DFT (PBEsol) predicts that HfO6Sc2Zn [R3] has a formation energy from the elements of -3.16 eV atom⁻¹.
r²SCAN-L predicts that C4TaTi3 [Pm-3m] has a formation energy from the elements of -0.98 eV atom⁻¹.
DFT (LDA) gives CoTa2V3 [R-3m] a formation energy from the elements of -0.19 eV atom⁻¹.
hybrid DFT (HSE06) gives Ta2CoAl3 [R-3m] a formation energy from the elements of -0.35 eV atom⁻¹.
hybrid DFT (HSE06) predicts that W3Rh [Immm] (remark: doubtful: it includes the strain energy of another functional's geometry) has a formation energy from the elements of 0.17 eV atom⁻¹.
DFT (LDA) gives Br6HfIn2 [C2/m] (remark: doubtful: it includes the strain energy of another functional's geometry) a formation energy from the elements of -1.46 eV atom⁻¹.
SevenNet-0+D3(BJ) (machine-learned potential) predicts that CsKAg2Te2 [P-3m1] has a formation energy from the elements of -0.64 eV atom⁻¹.
In the lab, AgInTe2 (I-42d) shows a formation enthalpy of -115 kJ/mol, or -0.298 eV per atom (at 298 K, by electromotive force measurements). DFT (r2SCAN) gives AgInTe2 [P3m1] a formation energy from the elements of -0.30 eV atom⁻¹.
hybrid DFT (HSE06) gives Ti3VSi2 [Cmmm] (remark: doubtful: it includes the strain energy of another functional's geometry) a formation energy from the elements of -0.59 eV atom⁻¹.
vdW-DF gives AsGeNa [R3m] a formation energy from the elements of -0.34 eV atom⁻¹.
r²SCAN+SOC predicts that AgAu4In [C2/m] has a formation energy from the elements of -0.11 eV atom⁻¹.
TM predicts that MoTaTiW [F-43m] has a formation energy from the elements of -0.04 eV atom⁻¹.
LAK gives AuGaZn [P-62m] (remark: doubtful: it includes the strain energy of another functional's geometry) a formation energy from the elements of -0.06 eV atom⁻¹.
PET-OMat-S (machine-learned potential) predicts that FeCo3Mn4 [Im-3m] has a formation energy from the elements of -0.01 eV atom⁻¹.
hybrid DFT (HSE06) gives WRu2Cu [Ama2] a formation energy from the elements of 0.12 eV atom⁻¹.
DFT (r2SCAN) gives As4Ga4InSb [Cm] a formation energy from the elements of -0.38 eV atom⁻¹.